Computed values

cubic perovskite thallium manganese trichloride [Pm-3m], neutral lithium at an interstitial site (Liᵢ), simulation box of 30 atoms | LDA | calculated largest gap near E_F 1.965 eV | calculated energy gap between occupied and unoccupied states 0.000 eV
Rb2CdF4 [I4/mmm] | PET-MAD-S 1.6 (machine-learned potential) | Voigt–Reuss–Hill shear modulus 17.94 GPa | Hill-averaged Young's modulus 47.33 GPa | elastic stiffness coefficient c11 86.71 GPa | elastic stiffness coefficient c12 18.25 GPa | elastic stiffness coefficient c13 26.24 GPa | elastic stiffness coefficient c33 77.76 GPa
Hf3Zr2C4N [R-3m], P substituting for N, 1 in 4 | r2SCAN+rVV10 | substitution energy E_sub 2.89 eV
Co3In2O8 [C2/m], (110) surface, 4.9 Å film | PBEsol | vacuum work function 5.32 eV
Ag (metallic silver) [Fm-3m] | EAM (force field) | mean atomic volume 17.1 Å3/atom; vs expt.: volume 16.87 Å³/atom (diffraction)
ZrTa₂Al₄ [I4/mmm] | vdW-DF-cx | density of states within about 0.2 eV of the Fermi energy 0.329 states/eV per atom
L10 VIr, cobalt at the vanadium position (Co_V), 1/16 substitution | SevenNet-0 (machine-learned potential) | substitution energy E_sub 0.53 eV
ZrPt₄S₅Se₅ [Cm], nanosheet, 1L | SevenNet-l3i5+D3(BJ) (machine-learned potential) | formation enthalpy -0.50 eV/atom
Cu₂HfSe₃ [C2/m], (110) facet, 7.5 Å thick film | PBEsol | ionization energy 5.26 eV
BaMnWO6 [P312] | r2SCAN (remark: doubtful) | electron band mass 2.55 m₀
KRb₃Cu₂Au₂Cl₄Br₈ [P-4m2] | r2SCAN | mean atomic volume 29.9 Å3/atom
VMo2TaS8 [P-6m2] | r2SCAN+D3(BJ) | density of states within about 0.4 eV of the Fermi energy 0.216 states/eV per atom | spin polarization around the Fermi energy -24.06 % | highest spin magnetic moment among all atomic sites 1.098 μB
Nb₄AlSiC₂ [P-6m2] | MACE-MPA-0 (machine-learned potential) | K_0 174 GPa
MgCd₂Zn₃Te₆ [Pmm2], neutral missing zinc atom (VZn) (site 3 of 3), simulation box of 24 atoms | WC (remark: doubtful) | net spin magnetic moment per cell 0.241 μB | highest spin magnetic moment among all atomic sites 0.099 μB
ZrCo₄Ge₆ [I-42m] | N12 (remark: doubtful: it includes the strain energy of another functional's geometry) | formation enthalpy -0.49 eV/atom
Hf₂PtSe₄S₂ [Cm] | rev-vdW-DF2 | mean atomic volume 22.9 Å3/atom